When PtAg in P63/mmc is calculated with r2SCAN, the atomic volume is 16 Å^3/atom.
We ran PBEsol on BaAc2BeO5 in I4/mcm and found that its atomic volume is 15 Å^3/atom.
When AuCu3-type YTl3 is calculated with r2SCAN, the atomic volume is 26 Å^3/atom. In experiments on it, the volume is 25.71 Å³/atom (diffraction).
We ran r2SCAN on Sc2Zr2MoTc7 in Pmmm and found that its atomic volume is 16 Å^3/atom.
When AgCuZrS3 in Pmma is calculated with HSE06, the atomic volume is 20 Å^3/atom.
When scheelite-type YAsO4 in I41/a is calculated with HSE06, the atomic volume is 12 Å^3/atom. Measurements on YAsO4 (I41/amd) find a volume of 12.40 Å³/atom (diffraction).
When KSc2AsS2 in P-3m1 is calculated with r2SCAN, the atomic volume is 22 Å^3/atom.
When Nd3GaO6 in Cmc21 is calculated with r2SCAN, the atomic volume is 15 Å^3/atom. Measurements on it find a volume of 14.77 Å³/atom (diffraction).
When Li2RhPb in F-43m is calculated with r2SCAN, the atomic volume is 16 Å^3/atom.
We ran r2SCAN on BaCu2SeS in P4/nmm and found that its atomic volume is 20 Å^3/atom.
We ran r2SCAN on LaIn2 in P6/mmm and found that its atomic volume is 28 Å^3/atom.
When Li2VO3 in C2/m is calculated with r2SCAN, the atomic volume is 8 Å^3/atom.